According to r2SCAN+SOC, HfPdIn in P-62m has a theoretical band gap of 0.0 eV.
At the hybrid DFT (HSE06) level, La3ScZn4(110) in P4/mmm (9.8 Å film) shows a theoretical band gap of 0.0 eV.
According to hybrid DFT (HSE06), Cu2ZrS3(001) in C2/m (19.2 Å film) has a theoretical band gap of 1.4 eV.
At the optB88-vdW level, Cs4Pb2Cl4IBr3 in Amm2 shows a theoretical band gap of 2.5 eV.
At the hybrid DFT (HSE06) level, CsTlTe in P3m1 shows a theoretical band gap of 2.1 eV.
At the HISS level, Pd5Zn6 in C2/m shows a theoretical band gap of 0.0 eV.
According to hybrid DFT (HSE06), MgPb2Sn2Te5 in Cm has a theoretical band gap of 0.6 eV.
According to rVV10, a two-dimensional (2D) nanosheet of Ti3Se2 in I4/mmm (2 layers) has a theoretical band gap of 0.0 eV.
According to HISS, FePt2Pd2Ni3 in P2/m has a theoretical band gap of 0.0 eV.
At the hybrid DFT (HSE06) level, SrMgNiGa(11-20) in R3m (8.5 Å film) shows a theoretical band gap of 0.0 eV.
At the hybrid DFT (HSE06) level, GaB2P2Sb(11-20) in P3m1 (5.4 Å film) shows a theoretical band gap of 0.0 eV.
According to DFT (r2SCAN), the (0001) surface of Mg8ScPt6 in R-3 (10.8 Å film) has a theoretical band gap of 0.0 eV.
At the hybrid DFT (HSE06) level, LaY2ScO6(010) in Cm (3.7 Å film) shows a theoretical band gap of 4.3 eV.
According to DFT (PBEsol), TbAgTe2(100) in P-421m (13.9 Å film) (remark: not the ground state; doubtful: the gap is so narrow that the bands may be crossed or inverted) has a theoretical band gap of 0.1 eV.
According to hybrid DFT (HSE06), PdNiGe in P21/m has a theoretical band gap of 0.0 eV.
At the AM05 level, Mo3PdSe8 in R-3 shows a theoretical band gap of 0.0 eV.
At the DFT (PBEsol) level, Rh5Ni4(001) in I4/mmm (7.3 Å film) shows a theoretical band gap of 0.0 eV.
When bulk Ni3Sn (P63/mmc) is measured, the band gap is 0 eV (a metal, no gap). At the hybrid DFT (HSE06) level, the (100) surface of Ni3Sn in I4/mmm (7.5 Å film) shows a theoretical band gap of 0.0 eV.
At the BEEF-vdW level, SnTiNb2S8 in C2 shows a theoretical band gap of 0.0 eV.
According to hybrid DFT (HSE06), BeAg2SnS4(100) in I-4 (5.6 Å film) has a theoretical band gap of 2.9 eV.
According to TM, the (100) surface of SrRhCoAs2 in I-4m2 (3.9 Å film) has a theoretical band gap of 0.0 eV.
At the r2SCAN+rVV10 level, Y2CrMnO6(010) in P21/c (5.6 Å film) (remark: not the ground state) shows a theoretical band gap of 1.1 eV.
At the LDA (VWN) level, TiWSi4 in C2/m shows a theoretical band gap of 0.0 eV.
At the HISS level, Zr6N2O(001) in Pnnm (14.6 Å film) shows a theoretical band gap of 0.0 eV.